Computed values

SnHfO4 (#141) / PET-OMAD-S+D3(BJ) (machine-learned potential) / volume 12.7 Å³ per atom
MgPbSe2 (#166) / DFT (PBEsol) / volume 24.3 Å³ per atom
wurtzite Si0.5Ge0.5 / Tersoff (force field) / volume 21.3 Å³ per atom
Al3PAs2 (#156), under biaxial strain of -2% in the (10-10) plane / GFN1-xTB (tight binding) / volume 21.0 Å³ per atom
γ-AlTi (#123) / DFT (PBE) / volume 16.2 Å³ per atom
Ca2PI (#166), under an applied pressure of 8 GPa / PET-OMat-S (machine-learned potential) / volume 25.4 Å³ per atom [measured: Ca2PI (R-3m) at ambient pressure: volume = 29.75 Å³/atom (diffraction)]
PtRb2Si2 (#164) / AM05 / volume 40.9 Å³ per atom
WB (#187) / DFT (r2SCAN) / volume 11.4 Å³ per atom [measured: WB (I41/amd): volume = 10.27 Å³/atom (diffraction)]